First-principles data

Compound, Symmetry, System, Method, Remark, Result, experiment
Pa3Ge, P42/n, -, DFT (r2SCAN), -, magnetic moment 0.00 μB/atom, -
CrB-type NbB, Cmcm, -, DFT (r2SCAN), -, formation energy per atom -0.86 eV/atom, -
BaAu2O2, I4_1/amd, -, DFT (r2SCAN), -, elastic shear modulus 17 GPa; Young modulus 46 GPa, -
Pd8AsS (1 1 2), P-4, -, RPBE, -, RPBE-calculated hydrogen adsorption energy ΔE_H* -0.39 eV, -
Zr2RhPt7 (1 3 1), Cmmm, -, DFT (r2SCAN), -, WF 4.61 eV, -
Mg3MnO4, Cmmm, -, r²SCAN+U, -, volumetric mass density 4.08 g/cm^3; energy relative to competing phases 21 meV/atom, -
KNbTeO6, Ima2, -, DFT (r2SCAN), -, volumetric mass density 4.31 g/cm^3; energy relative to competing phases -63 meV/atom; cohesive energy 4.99 eV/atom, -
LiZn3In5Te2Se9, C2, -, r²SCAN+rVV10, -, volumetric mass density 5.24 g/cm^3; energy relative to competing phases 41 meV/atom; cohesive energy 3.16 eV/atom, -
ScNbSi2O8, I-4m2, -, hybrid DFT (HSE06), -, theoretical band gap 4.49 eV, -
Na2FeO4 (1 0 1), Cmcm, -, r²SCAN+U+rVV10, -, γ_surf 0.58 J m-2, -
ThOTe, P4/nmm, -, hybrid DFT (HSE06), -, theoretical band gap 0.89 eV, "optical gap = 1.45 eV (at an unstated temperature, by optical absorption, on a single crystal)"
AlPaBr4Cl3F, P1, -, hybrid DFT (HSE06), -, theoretical smallest direct gap 3.27 eV, -
La2YO3TeI, P4/nmm, -, DFT (r2SCAN), -, elastic shear modulus 24 GPa; Young modulus 60 GPa, -
Sc4Ge3, I-43d, -, DFT (r2SCAN), -, volume 20.1 A^3/atom, -
Mg8InTe6Se3, P1, -, HSEsol, -, volume 30.7 A^3/atom, -
SnGe4O9, C2, interstitial Cu, "the study of a defect (r²SCAN, against HSE06's band edges)", -, "E_form (mid-gap Fermi level, growth conditions favoring the defect) 0.95 eV; copper interstitial defect formation energy relative to the pure element, with the Fermi level at midgap 0.95 eV", -
Be2GeSiN4, Pmn2_1, -, DFT (r2SCAN), -, elastic shear modulus 171 GPa; Young modulus 408 GPa, -
VBO4, I-4, -, DFT (r2SCAN), -, volume 14.0 A^3/atom, -
HfSiO4, I41/amd, -, DFT (r2SCAN), -, incompressibility 237 GPa, -
Nd3Ge2Si4N11, P4bm, -, hybrid DFT (HSE06), 4f levels left out, theoretical smallest direct gap 3.96 eV, -
VZn (0 0 1), P4/nmm, -, DFT (r2SCAN), -, γ_surf 1.32 J m-2, -
GdTa3O9, P2_1/m, -, DFT (r2SCAN), -, volume 12.6 A^3/atom, -
MgV2F12, P21, -, r²SCAN+U+rVV10, -, volume 12.0 A^3/atom, -
Pt2ZnAl, P4/mmm, -, r²SCAN+rVV10, -, elastic shear modulus 86 GPa; Young modulus 228 GPa, -